## HoAl2 (Fd-3m)
r²SCAN results
volume: 19.8 Å^3/atom

## platinum zinc germanide (Pt₄Zn₅Ge₃) (P4̄3m)
r²SCAN results
volume: 17.2 Å^3/atom

## Li-Ti-Cu-Bi compound Li₂Ti₃CuBi₃ (P6₃/mcm)
r2SCAN+rVV10 results
volume: 19.1 Å^3/atom

## LiNbB₂O₆ (R3̄)
r²SCAN results
volume: 9.8 Å^3/atom

## cesium palladium sulfide (Cs₂PdS₂) (Immm)
r2SCAN+rVV10 results
volume: 28.5 Å^3/atom

## Sr-Cu-Zn compound SrCu₂Zn (R3̄m)
GGA-PBEsol results
volume: 20.1 Å^3/atom

## NaRbSiF₆ (F4̄3m)
r²SCAN results
volume: 14.5 Å^3/atom

## thallium thorium selenide (TlThSe) (P4/nmm)
r²SCAN results
volume: 27.1 Å^3/atom

## Al₂ZnSiP₄ (I4̄2m)
r2SCAN+rVV10 results
volume: 19.6 Å^3/atom

## CaGeSb2 (P4/mmm)
GGA-PBEsol results
volume: 24.3 Å^3/atom

## TlBaScBr6 (P321)
r2SCAN+rVV10 results
volume: 31.5 Å^3/atom

## Tl₂OHCl (P2₁/m)
r²SCAN results
volume: 21.9 Å^3/atom

## InCuGeS₄ (I4̄)
r2SCAN+rVV10 results
volume: 21.2 Å^3/atom

## NaBeF₃ (sodium trifluoroberyllate) (R3)
r2SCAN+rVV10 results
volume: 12.1 Å^3/atom

## magnesium titanium nitride (MgTi₃N₄) (Cmmm)
r²SCAN results
volume: 9.5 Å^3/atom

## LuNa₃Sb₂F₁₂ (P3)
r²SCAN results
volume: 12.8 Å^3/atom

## ZrPO₃N (Cc)
r2SCAN+D4 results
volume: 10.8 Å^3/atom

## sodium barium technetium hydride (NaBa₂TcH₆) (Fm3̄m)
r²SCAN results
volume: 13.6 Å^3/atom

## KBr₃ (potassium tribromide) (C2/c)
r2SCAN+rVV10 results
volume: 34.7 Å^3/atom

## Nb4TcSb (P3m1)
GGA-PBEsol results
volume: 17.3 Å^3/atom

## K₂S₃ (dipotassium trisulfide) (Cmc2₁)
r²SCAN results
volume: 27.3 Å^3/atom
observed: volume 27.08 Å³/atom (diffraction)

## ZrVO3(PO4) (C2/m)
r²SCAN results
volume: 18.1 Å^3/atom

## Hf-Ag compound HfAg₂ (I4/mmm)
GGA-PBEsol results
volume: 17.9 Å^3/atom

## Be2Al2Te5 (Imm2)
r²SCAN results
volume: 27.9 Å^3/atom